DFT results

Pd3P [Pnma], -0.8% uniaxial deformation along [010]; PBEsol; atomic volume: 14.2 Å3/atom; vs measured: unstrained Pd3P (Pnma): volume = 14.35 Å³/atom (diffraction)